First-principles data

Hf5Sn2Te4S8 in C2/m by r2SCAN+rVV10 → volume 27.4 Å³ per atom
Bi2GaTe3Cl3 in P31m by r2SCAN+rVV10 → net magnetic moment 0.00 μB per atom
NaZn(CO3)(OH) in Pc by r2SCAN+rVV10 → formation energy -1.64 eV per atom
PdIF in Pca21 by r2SCAN+rVV10 → formation energy -0.79 eV per atom
double perovskite Ca2MnO6W by r2SCAN+U → density 5.72 g/cm³, energy above competing phases -22 meV/atom
tetragonal LiNi4O5 in I4/m by r2SCAN → net magnetic moment 0.00 μB per atom
LiMn3O2F3 in P-4m2 by r2SCAN+U → volume 12.1 Å³ per atom
tetragonal HLiO in P4/nmm by r2SCAN → volume 8.8 Å³ per atom [measured: volume 9.08 Å³/atom (diffraction)]
orthorhombic AmB4Cr in Cmmm by r2SCAN → formation energy -0.50 eV per atom
orthorhombic As2Ba2Cd in Cmc21 by HSEsol → computed band gap 1.02 eV
hexagonal Cs2Ni3Sn7 in P6/mmm by r2SCAN → net magnetic moment 0.00 μB per atom
LaB3O6 in P1 by r2SCAN → density 4.23 g/cm³, cohesive energy 6.88 eV/atom [measured: LaB3O6 (C2/c): density 4.2 g/cm³ (single crystal, X-ray density, X-ray diffraction)]
rhombohedral Ag2Cl6Re in R-3 by HSE06+D3 → volume 22.6 Å³ per atom [measured: volume 23.19 Å³/atom (293 K, diffraction)]
RbLiWO4 in P63 by PBE → density 4.18 g/cm³, energy above competing phases -36 meV/atom, cohesive energy 5.59 eV/atom
orthorhombic BW3 in Pnma by PBE → volume 13.5 Å³ per atom
LiB9 in P63/mmc by PBE → shear modulus 102 GPa, Young's modulus 254 GPa
hexagonal H2In3Ir3U3 in P-62m by r2SCAN → formation energy -0.50 eV per atom
CsMn2P2 in I4/mmm by r2SCAN+rVV10 → bulk modulus 34 GPa
CsBaP in P4/nmm by HSE06, on r2SCAN's cells → HSE06 gap's slope with pressure 254.5 meV per GPa
tetragonal Cs2F4Pd in I4/mmm by r2SCAN+rVV10 → shear modulus 8 GPa, Young's modulus 22 GPa
tetragonal HfSiTe in P4/nmm by HSE06+D3 → formation energy -0.91 eV per atom
monoclinic Lu2O6Te in P2/c by r2SCAN → density 8.72 g/cm³, energy above competing phases 20 meV/atom, cohesive energy 5.84 eV/atom
cubic Ir3Si4Sn3 in Im-3m by PBE → volume 17.6 Å³ per atom
monoclinic Br6Cs2KY in P21/c by r2SCAN+rVV10 → density 3.74 g/cm³, energy above competing phases 10 meV/atom, cohesive energy 3.70 eV/atom